{"compound": "Ta2SnS4Te2", "space_group": "P3m1", "method": "r2SCAN+D3(BJ)", "density ρ [g/cm³]": 6.985, "nearest-neighbor distance averaged over all atoms [Å]": 2.737, "cell parameter a [Å]": 3.336, "c [Å]": 21.32, "mean distance d_avg of the 6 nearest atoms from the Sn site [Å]": 3.278}
{"compound": "MgGa2SSe3", "space_group": "P1", "method": "DFT (PBEsol)", "hole conductivity effective mass (directional harmonic mean) [m_e]": 0.489}
{"compound": "Li2Ba7Cd2P12O40", "space_group": "P-1", "method": "DFT (PBEsol)", "E_form [eV per atom]": -2.58}
{"compound": "CoGaAl2", "space_group": "Cmcm", "method": "TM", "theoretical band-gap energy [eV]": 0.00}
{"compound": "In2SnS", "space_group": "Pmn21", "method": "DFT (PBEsol)", "E_form [eV per atom]": -0.16}
{"compound": "Sb2S3", "space_group": "P21/m", "method": "HSE06+D3(BJ)", "strong optical absorption onset E_onset at 10 μm⁻¹ [eV]": 1.864, "R at 589 nm [%]": 46.87, "589 nm refractive index": 5.067, "Im(ñ) at 589 nm": 1.155, "193 nm refractive index": 1.364, "Im(ñ) at 193 nm": 2.021, "measured": "Sb2S3 (Pnma): refractive index 3.308 (at 1550 nm, crystalline state, ellipsometry)"}
{"compound": "Ni2AuAgSn4", "space_group": "P2/m", "method": "DFT (PBEsol)", "Debye temperature from elastic wave velocities [K]": 249.5}
{"compound": "NbCu3", "space_group": "Fm-3m", "method": "DFT (PBEsol)", "DOS within ~0.2 eV of E_F [states/eV per atom]": 0.367, "avg. Fermi velocity v_F [10⁵ m/s]": 4.085, "isotropic shear modulus μ (Hill approximation) [GPa]": 54.35, "VRH Young's modulus [GPa]": 148.3, "second-order elastic constant C11 [GPa]": 208.8, "second-order elastic constant C12 [GPa]": 169.7}
{"compound": "FeBi2PbO6", "space_group": "R3", "system": "R3 ordered phase, 100% dissimilar pairs", "method": "HSE06 hybrid DFT", "theoretical band-gap energy [eV]": 0.82}
{"compound": "Ti3Ru4Ni2Al3", "space_group": "P3m1", "method": "PBEsol+SOC", "remark": "doubtful: it includes the strain energy of another functional's geometry", "energy per atom referenced to the P-3m1-ordered phase with 67% unlike pairs [meV/atom]": 4.809}
{"compound": "Ni2PtAl3", "space_group": "P3m1", "system": "+1% biaxial strain in the (10-10) plane, other dimensions held", "method": "HSE06 hybrid DFT", "theoretical band-gap energy [eV]": 0.00}
{"compound": "BaCa3Rh6Cu2", "space_group": "R3m", "method": "DFT (PBEsol)", "E_form [eV per atom]": -0.26}
{"compound": "SnV2S5Te", "space_group": "P3m1", "system": "+1% (0001) biaxial strain", "method": "r2SCAN meta-GGA", "magnetic moment [μ_B/atom]": 0.22}
{"compound": "RhSi2", "space_group": "Fm-3m", "method": "HSEsol", "DOS within ~0.2 eV of E_F [states/eV per atom]": 0.281, "avg. Fermi velocity v_F [10⁵ m/s]": 10.13}
{"compound": "CSe2", "space_group": "Pa-3", "method": "optB88-vdW", "volume per atom [Å^3/atom]": 29.7}
{"compound": "C16H8Te3", "space_group": "P212121", "method": "r2SCAN+rVV10", "remark": "doubtful", "electron band mass [m_e]": 4.13}
{"compound": "AuIn2", "space_group": "Pnma", "system": "-2% (010) biaxial strain", "method": "DFT (PBEsol)", "theoretical band-gap energy [eV]": 0.00, "measured": "unstrained AuIn2 (Fm-3m): band gap 0 eV (a metal, no gap)"}
{"compound": "FePt4Zn", "space_group": "P4/mmm", "method": "HSE06 hybrid DFT", "volume per atom [Å^3/atom]": 14.5}
{"compound": "MgMnRhPt", "space_group": "F-43m", "method": "rMS-RPBEl", "magnetic moment [μ_B/atom]": 1.13}
{"compound": "NbRhNi2", "space_group": "P4/mmm", "method": "DFT-LDA", "DOS within ~0.2 eV of E_F [states/eV per atom]": 0.495, "avg. Fermi velocity v_F [10⁵ m/s]": 2.382}
{"compound": "YZr3N4", "space_group": "P63/mmc", "method": "r2SCAN meta-GGA", "DOS within ~0.4 eV of E_F [states/eV per atom]": 0.295, "isotropic shear modulus μ (Hill approximation) [GPa]": 150.5, "VRH Young's modulus [GPa]": 371.7, "second-order elastic constant C11 [GPa]": 428.5, "second-order elastic constant C12 [GPa]": 130.9, "second-order elastic constant C13 [GPa]": 137.9}
{"compound": "L12 TaCo3", "space_group": "Pm-3m", "system": "-1.5% uniaxial strain parallel to [111]", "method": "DFT (PBEsol)", "DOS within ~0.2 eV of E_F [states/eV per atom]": 0.980, "avg. Fermi velocity v_F [10⁵ m/s]": 2.551, "strain energy per atom [meV/atom]": 3.893, "longitudinal stress in uniaxial tension (+) or compression (−) [GPa]": -7.128}
{"compound": "BaPd3O4", "space_group": "Cmmm", "method": "PET-OMat-S (machine-learned potential)", "lowest ω_opt(Γ) (< 0 if imaginary) [cm⁻¹]": -138.8}
{"compound": "LiHfPd2", "space_group": "Fm-3m", "method": "SCAN", "DOS within ~0.2 eV of E_F [states/eV per atom]": 0.544, "avg. Fermi velocity v_F [10⁵ m/s]": 6.609}
{"compound": "In7AlSb8", "space_group": "Amm2", "system": "-2% uniaxial strain along [010]", "method": "HSE06 hybrid DFT", "volume per atom [Å^3/atom]": 33.9}
{"compound": "Cd2ZnS2Te", "space_group": "P3m1", "system": "+1.5% uniaxial strain parallel to [1-100]", "method": "HSE06 hybrid DFT", "theoretical lowest direct band-gap energy E_dir [eV]": 0.508}
{"compound": "Ti3WCoAl5", "space_group": "P4mm", "method": "PET-OMat-S (machine-learned potential)", "isotropic shear modulus μ (Hill approximation) [GPa]": 65.47, "VRH Young's modulus [GPa]": 168.8, "second-order elastic constant C11 [GPa]": 225.1, "second-order elastic constant C12 [GPa]": 63.61, "second-order elastic constant C13 [GPa]": 112.1, "second-order elastic constant C33 [GPa]": 172.6}
{"compound": "C3F6", "space_group": "P-1", "system": "under 4 GPa", "method": "r2SCAN+D3(BJ)", "distance from F to its farthest first-shell neighbor [Å]": 1.346, "relative volume variation [%]": -16.66}
{"compound": "TaCuGa2", "space_group": "P4/mmm", "method": "TM", "volume per atom [Å^3/atom]": 14.4}
{"compound": "SiS2", "space_group": "Pa-3", "method": "r2SCAN+D3(BJ)", "E_form [eV per atom]": -0.30, "measured": "SiS2 (Ibam): formation enthalpy -250.6 kJ/mol (298 K)"}
{"compound": "Cu4Si2TeSe5", "space_group": "Cm", "method": "HSE06 hybrid DFT", "remark": "doubtful", "electron band mass [m_e]": 0.29}
{"compound": "BaLaTe2F", "space_group": "P4/nmm", "method": "MN15", "theoretical lowest direct band-gap energy E_dir [eV]": 1.756}